zinc-blende InP (F-43m), +0.75% biaxial strain in the (001) plane | PBEsol | average volume per atom: 25.6 Å³/atom [expt.: unstrained InP (F-43m): volume 25.41 Å³/atom (diffraction)]
ScC2 (P6/mmm) | r²SCAN | average volume per atom: 8.4 Å³/atom
breithauptite (nickel antimonide), -1.5% uniaxial strain along [0001] | SevenNet-l3i5 (machine-learned potential) | average volume per atom: 17.4 Å³/atom [expt.: unstrained NiSb (P63/mmc): volume 17.22 Å³/atom (diffraction)]
magnesium silicide (Fm-3m), +0.8% uniaxial strain along [111] | PBEsol | average volume per atom: 21.2 Å³/atom [expt.: unstrained Mg2Si (Fm-3m): volume 21.34 Å³/atom (diffraction)]
gahnite (zinc aluminate), at 6 GPa | rigid-ion Morse (force field) | average volume per atom: 9.1 Å³/atom [expt.: ZnAl2O4 (Fd-3m) at ambient pressure: volume 9.46 Å³/atom (diffraction)]
AlB2-type LuB2 (P6/mmm) | r²SCAN | average volume per atom: 11.1 Å³/atom [expt.: volume 11.26 Å³/atom (diffraction)]
hawleyite (cadmium sulfide), -1.5% biaxial strain in the (111) plane | Stillinger-Weber (force field) | average volume per atom: 24.3 Å³/atom [expt.: unstrained CdS (F-43m): volume 24.81 Å³/atom (diffraction)]
Hf2ZrC2N (P-3m1) | PBE | average volume per atom: 12.5 Å³/atom
BAl2N3 (P-3m1) | PBEsol | average volume per atom: 7.3 Å³/atom
Li2CN2 (I4/mmm), at 6 GPa | PW91 | average volume per atom: 10.7 Å³/atom [expt.: Li2CN2 (I4/mmm) at ambient pressure: volume 11.78 Å³/atom (diffraction)]
ZrPtGe (F-43m), +2% biaxial strain in the (111) plane | PBEsol | average volume per atom: 19.6 Å³/atom [expt.: unstrained ZrPtGe (Pnma): volume 16.91 Å³/atom (295 K, diffraction)]
HfSiO (P4/nmm) | PBEsol | average volume per atom: 12.7 Å³/atom
RuCuNb2 (P4/mmm) | MACE-MPA-0 (machine-learned potential) | average volume per atom: 15.7 Å³/atom
YGaN2 (P3m1), -2% biaxial strain in the (0001) plane | PBE | average volume per atom: 14.8 Å³/atom
body-centered cubic sodium, +0.5% biaxial strain in the (110) plane | rVV10 | average volume per atom: 34.8 Å³/atom [expt.: unstrained Na (Im-3m): volume 37.71 Å³/atom (5 K, diffraction)]
layered lithium niobite, -1.5% biaxial strain in the (0001) plane | PBEsol | average volume per atom: 9.2 Å³/atom [expt.: unstrained LiNbO2 (P63/mmc): volume 9.66 Å³/atom (diffraction)]